Computed values

* CsCl-type TaMo, +0.5% equibiaxial strain in (111): vdW-DF-cx density of states within about 0.2 eV of the Fermi energy 0.584 states/eV per atom, average vF 8.079 10⁵ m/s, elastic strain energy 0.931 meV per atom, average of the two in-plane principal stresses (tension taken as positive) 1.565 GPa
* Al2PBi [R3m], +0.75% biaxial strain in the (11-20) plane: PBE density of states within about 0.2 eV of the Fermi energy 0.055 states/eV per atom, elastic strain energy 1.011 meV per atom, average of the two in-plane principal stresses (tension taken as positive) 0.818 GPa
* In (indium) [Pm-3m]: revPBE+SOC density of states within about 0.2 eV of the Fermi energy 0.559 states/eV per atom, average vF 12.88 10⁵ m/s
* In2GaTe2Se [Immm], +3% uniaxial strain along [010], other dimensions held: r2SCAN density of states within about 0.2 eV of the Fermi energy 0.347 states/eV per atom, elastic strain energy 5.088 meV per atom, σ_uniaxial (tensile > 0) 1.892 GPa
* SnSb (tin antimonide) [Fm-3m], constrained to the SnAs lattice: r2SCAN density of states within about 0.2 eV of the Fermi energy 0.283 states/eV per atom, average vF 17.36 10⁵ m/s
* Sn2HfRuO6 [P4/mmm]: RPBE density of states within about 0.2 eV of the Fermi energy 0.347 states/eV per atom, spin polarization near the Fermi level -33.83 %, maximum atom-resolved spin moment 1.188 Bohr magnetons
* Au3Sn [Fm-3m], constrained to the Au3Pb lattice: PBEsol density of states within about 0.2 eV of the Fermi energy 0.197 states/eV per atom, average vF 11.60 10⁵ m/s
* SrNi2Ge2 [I4/mmm]: PBEsol density of states within about 0.2 eV of the Fermi energy 0.633 states/eV per atom
* Fe3CoMnNi [P4mm]: PBEsol (remark: doubtful) density of states within about 0.2 eV of the Fermi energy 1.140 states/eV per atom, spin polarization near the Fermi level -4.71 %, maximum atom-resolved spin moment 2.332 Bohr magnetons
* NbMoN2 [P-3m1]: r2SCAN density of states within about 0.2 eV of the Fermi energy 0.390 states/eV per atom
* CuTe (copper monotelluride), nanosheet, both in-plane lattice constants changed by +0.5%: PBEsol density of states within about 0.2 eV of the Fermi energy 0.323 states/eV per atom
* YGaN2 [P4/mmm]: r2SCAN (remark: doubtful) density of states within about 0.2 eV of the Fermi energy 0.094 states/eV per atom
* Fe3Si [Fm-3m], on the lattice of Fe3Al: PBEsol density of states within about 0.2 eV of the Fermi energy 0.777 states/eV per atom, average vF 2.733 10⁵ m/s, spin polarization near the Fermi level -16.71 %, maximum atom-resolved spin moment 2.549 Bohr magnetons [experiment: unstrained Fe3Si (Fm-3m): ordered moment 1.2 μB (for Fe)]
* TaSi2CGe2 [P3m1]: PBE density of states within about 0.2 eV of the Fermi energy 0.342 states/eV per atom
* MnP-type chromium phosphide, -3% equibiaxial strain in (100): AM05 density of states within about 0.2 eV of the Fermi energy 0.807 states/eV per atom
* SnCdSeTe [R3m], constrained to the SnGeSeTe lattice: rVV10 density of states within about 0.2 eV of the Fermi energy 0.147 states/eV per atom, average vF 4.784 10⁵ m/s
* AuNiPdSb [P3m1]: LDA (remark: doubtful) density of states within about 0.2 eV of the Fermi energy 0.657 states/eV per atom, average vF 3.818 10⁵ m/s
* Zr5C2N3 [R-3m], +2.4% biaxial strain parallel to (0001), zero out-of-plane strain: PBE density of states within about 0.2 eV of the Fermi energy 0.254 states/eV per atom
* MgIn3 [I4/mmm]: PBE+D3(BJ) density of states within about 0.2 eV of the Fermi energy 0.414 states/eV per atom, average vF 12.48 10⁵ m/s, energy difference ΔE with respect to the P4/mmm phase -5.54 meV per atom
* Fe2NiNO [I4mm]: PBE density of states within about 0.2 eV of the Fermi energy 0.829 states/eV per atom, spin polarization near the Fermi level -57.81 %, maximum atom-resolved spin moment 3.450 Bohr magnetons
* hcp scandium [P63/mmc], +0.75% equibiaxial strain in (10-10): r2SCAN density of states within about 0.2 eV of the Fermi energy 1.966 states/eV per atom, average vF 2.321 10⁵ m/s, elastic strain energy 0.935 meV per atom, average of the two in-plane principal stresses (tension taken as positive) 0.744 GPa
* Fe3Co2Pt [P4/mmm]: optB88-vdW density of states within about 0.2 eV of the Fermi energy 0.770 states/eV per atom, spin polarization near the Fermi level -56.18 %, maximum atom-resolved spin moment 2.717 Bohr magnetons
* In2NSb [P3m1]: SCAN density of states within about 0.2 eV of the Fermi energy 0.348 states/eV per atom
* BaSrRu2O6 [P4/mmm], -4.5% equibiaxial strain in (001): WC density of states within about 0.2 eV of the Fermi energy 0.705 states/eV per atom
* Ta2Mo3Co3 [Amm2]: WC density of states within about 0.2 eV of the Fermi energy 1.272 states/eV per atom
* Pd5IrGeSi2 [Amm2], +3% biaxial strain parallel to (010), zero out-of-plane strain: PBE density of states within about 0.2 eV of the Fermi energy 0.379 states/eV per atom, elastic strain energy 21.78 meV per atom, average of the two in-plane principal stresses (tension taken as positive) 7.414 GPa
* BiRuO3 [P4mm]: PBEsol density of states within about 0.2 eV of the Fermi energy 0.494 states/eV per atom
* Ta5NbC3 [Cm], -3% biaxial strain parallel to (100), zero out-of-plane strain: PBEsol density of states within about 0.2 eV of the Fermi energy 0.271 states/eV per atom, elastic strain energy 53.81 meV per atom, average of the two in-plane principal stresses (tension taken as positive) -22.63 GPa
* hexagonal close-packed zinc, under uniaxial strain of +2% in the [0001] direction: TPSS density of states within about 0.2 eV of the Fermi energy 0.195 states/eV per atom
* CrRuCl6 [R3]: r2SCAN density of states within about 0.2 eV of the Fermi energy 0.791 states/eV per atom, spin polarization near the Fermi level 100 %, maximum atom-resolved spin moment 2.801 Bohr magnetons
* TaVMoSi6 [P2]: PBE density of states within about 0.2 eV of the Fermi energy 0.405 states/eV per atom
* Au2SbBi [P4/mmm]: PBE density of states within about 0.2 eV of the Fermi energy 0.532 states/eV per atom, average vF 8.302 10⁵ m/s